Computed values

Formula & Space group & Case & Theory & Volume per atom [Å³/atom] & expt. \\
\hline
CsCl-type MgAu & - & - & r2SCAN & 17 & volume = 17.31 Å³/atom (diffraction) \\
ScInAl$_{2}$O$_{6}$ & P-3m1, no. 164 & ε_[11-20] = -2%, uniaxial & SevenNet-0 (machine-learned potential) & 11 & - \\
HfZrSi$_{2}$O$_{8}$ & Pmmm, no. 47 & - & PBEsol & 10 & - \\
AgCu$_{3}$Au$_{2}$Sn$_{2}$ & Amm2, no. 38 & - & PBE & 17 & - \\
HfTa$_{2}$Si$_{6}$ & C222, no. 21 & (010) biaxial strain, ε = +0.8% & PBE & 15 & - \\
zinc-blende CdTe & F-43m & - & PBE+D3 & 35 & volume = 34.01 Å³/atom (diffraction) \\
SnCdO$_{2}$ & Cm, no. 8 & - & rev-vdW-DF2 & 16 & - \\
Cs$_{2}$SnI$_{6}$ & Fm-3m, no. 225 & ε_[001] = +1%, uniaxial & r2SCAN & 46 & unstrained Cs2SnI6 (Fm-3m): volume = 43.67 Å³/atom (293 K, diffraction) \\
Na3LiZn2S4 & Imm2 & +0.8% uniaxial strain along [100] & r2SCAN & 20 & - \\
K$_{2}$LiOs$_{2}$O$_{6}$ & R-3, no. 148 & ε_[0001] = -1.6%, uniaxial & SevenNet-l3i5 (machine-learned potential) & 14 & - \\
phi-AgIn$_{2}$ & I4/mcm, no. 140 & - & LDA & 21 & volume = 22.17 Å³/atom (diffraction) \\
LiNiOS & R3m, no. 160 & at 8 gigapascals & MACE-MPA-0 (machine-learned potential) & 11 & - \\
Al$_{2}$Ga$_{2}$P$_{3}$As & Pm, no. 6 & at 2 gigapascals & GFN1-xTB (tight binding) & 21 & - \\
In3P2As & I-4m2 & - & LDA & 25 & - \\
MoRu3 & P3m1 & - & PET-OMAD-S (machine-learned potential) & 14 & - \\
Pb$_{2}$HfTiO$_{6}$ & P4/mmm, no. 123 & - & PBEsol & 13 & - \\